Computed values

Within r²SCANh, ScBiS3 [R3c, rhombohedral] (under uniaxial strain of +1.6% in the [1-100] direction, other dimensions fixed) is found to have a calculated band gap E_g of 2.5 eV.
In4SbP3 [Pm-3m] (on the lattice of In4SbAs3) was studied in HSE06 (remark: doubtful: the k-mesh, or the interpolation on it, may be too coarse), where its average DOS within approximately ±0.2 eV of the Fermi level equals 0.390 states/eV per atom.
Within PBEsol, LaRu2RhB2 [Cmmm, orthorhombic] is found to have a bulk modulus B of 226 GPa.
Within PBEsol, Cd2Ge2As3P [C2, monoclinic] is found to have a bulk modulus B of 63 GPa.
Ba2SnTe3 [C2/m, monoclinic] was studied in PBEsol, where its one-third of the trace of the high-frequency dielectric tensor equals 9.486 and its long-wavelength refractive index n_∞ averaged over polarisation directions equals 3.080.
P [R-3m] was studied in HSE06+D3, where its calculated direct band gap equals 4.098 eV. When P (black phosphorus (orthorhombic), Cmce) is measured, the band gap is 0.33 eV (4.4 K, scanning tunneling spectroscopy).
Hf3Se2 [I4/mmm, tetragonal] (uniaxial strain ∥ [110]: +0.5%) was studied in r²SCAN+D3(BJ), where its cell volume per atom equals 21 Å3/atom.
Within SevenNet-l3i5 (machine-learned potential), Zr5TaIr2 [P-4m2] (remark: without LO-TO splitting) is found to have a top zone-centre optical mode of 237 cm^-1.
Within LDA, TaRuIrAl [Pmmm] is found to have a cell volume per atom of 14 Å3/atom.
Within PET-MAD-S 1.6 (machine-learned potential), PbHg2MgTe3S [P1] is found to have an isotropic shear modulus μ (Hill approximation) of 7.12 GPa, a polycrystalline Young's modulus (Hill) of 19.40 GPa, a frequency of the highest optical mode at Γ in the computed cell of 341.0 cm^-1, a Voigt-Reuss-Hill Poisson ratio ν_VRH of 0.362, a polycrystalline longitudinal sound velocity of 2.256 km s⁻¹ and a polycrystalline shear wave velocity of 1.050 km s⁻¹.
Within vdW-DF-C09, MgSc2HfO6 [R3, rhombohedral] (remark: doubtful) is found to have a CBM effective mass of 2.21 m₀.
Within r²SCAN+D3(BJ), InSbS3 [Cmc2_1, orthorhombic] (uniaxial strain ∥ [010]: -1.2%) is found to have a lowest Γ-point phonon frequency excluding acoustic modes (imaginary reported as negative) of 30.60 cm^-1.
CsRbH2Cl4 [I422] was studied in PBEsol+D3(BJ), where its one-third of the trace of the high-frequency dielectric tensor equals 2.508, its long-wavelength refractive index n_∞ averaged over polarisation directions equals 1.584, its extraordinary minus ordinary refractive index equals -0.105 and its lowest Γ-point phonon frequency excluding acoustic modes (imaginary reported as negative) equals 35.04 cm^-1.
Within r2SCAN, CoGe2 [Pnnm, orthorhombic] is found to have a cell volume per atom of 15 Å3/atom.
Zn3Y [Pm-3m, cubic] was studied in HSE06, where its calculated band gap E_g equals 0.0 eV.
TiMo2Co [Imm2, orthorhombic] was studied in EAM (force field), where its cell volume per atom equals 15 Å3/atom.
Within PBEsol, Rh4ZnGe2 [P4/mmm, tetragonal] is found to have a lowest Γ-point phonon frequency excluding acoustic modes (imaginary reported as negative) of 118.4 cm^-1, a ρ_ph(300 K) in the ab plane of 5.097 micro-ohm cm, a ρ_ph(300 K) along c of 5.123 micro-ohm cm, an electron-phonon coupling constant λ of 0.162 and a 300 K electron mean free path of 22.78 nm.
Within PET-OMAD-S (machine-learned potential), BaCaSnBi [Pmmm, orthorhombic] is found to have an isotropic shear modulus μ (Hill approximation) of 22.09 GPa, a polycrystalline Young's modulus (Hill) of 54.50 GPa, a Voigt-Reuss-Hill Poisson ratio ν_VRH of 0.234, a polycrystalline longitudinal sound velocity of 3.139 km s⁻¹, a polycrystalline shear wave velocity of 1.850 km s⁻¹ and a Debye temperature (elastic) of 191.3 K.
Within HSE06, AgYAl4 [Immm, orthorhombic] (in the MgYAl4 lattice) is found to have an average DOS within approximately ±0.2 eV of the Fermi level of 0.364 states/eV per atom.
Within PBEsol, Cs2SnCl4IBr [I4mm] is found to have an E_f of -1.5 eV per atom.
Within LDA, LaY3Fe4C4 [I4mm, tetragonal] is found to have an E_f of -0.3 eV per atom.
Within HSEsol, Ba2ScO3F [P4/nmm, tetragonal] (uniaxial strain ∥ [001]: -1.6%) is found to have a cell volume per atom of 16 Å3/atom.
Within PET-MAD-S 1.6 (machine-learned potential), Sc6AgAuIn4 [I4/mmm, tetragonal] is found to have a cell volume per atom of 21 Å3/atom.
Within PBEsol, Cu2In2Te3S [C2, monoclinic] is found to have a lowest Γ-point phonon frequency excluding acoustic modes (imaginary reported as negative) of 52.25 cm^-1.
AgTl2TaO4 [Cm, monoclinic] was studied in HSE06 (remark: without LO-TO splitting), where its top zone-centre optical mode equals 843 cm^-1.
Ba3PtO4 [I4/mmm] was studied in r2SCAN (remark: doubtful), where its CBM effective mass equals 0.52 m₀.
Within r2SCAN, FeGa2Si [P6_3/mmc, hexagonal] ((0001) in-plane biaxial strain of -3.6%) is found to have a lowest Γ-point phonon frequency excluding acoustic modes (imaginary reported as negative) of 111.4 cm^-1.
Within r2SCAN, RbBaAs [F-43m] (on the lattice of RbBaP) is found to have a calculated direct band gap of 1.388 eV.
Within r2SCAN, La2Rh4NiPdB2 [I4/mmm, tetragonal] (under uniaxial strain of +3% in the [001] direction, other dimensions fixed) is found to have a mean nearest-neighbour distance of 2.302 Å, a shortest Ni–X distance (X in the first shell) of 2.058 Å and a longest center-to-vertex distance in the Ni coordination polyhedron of 2.058 Å.
Within AM05, LiZrIrSn [F-43m, cubic] is found to have a lowest Γ-point phonon frequency excluding acoustic modes (imaginary reported as negative) of 155.1 cm^-1, a one-third of the trace of the high-frequency dielectric tensor of 16.72, a long-wavelength refractive index n_∞ averaged over polarisation directions of 4.089 and an extraordinary minus ordinary refractive index of 0.000.
Y4RuNi3 [P4/mmm, tetragonal] was studied in PET-OMat-S (machine-learned potential), where its cell volume per atom equals 19 Å3/atom.
VMoPt4 [Pmmm] was studied in r2SCAN, where its average DOS within approximately ±0.2 eV of the Fermi level equals 0.618 states/eV per atom.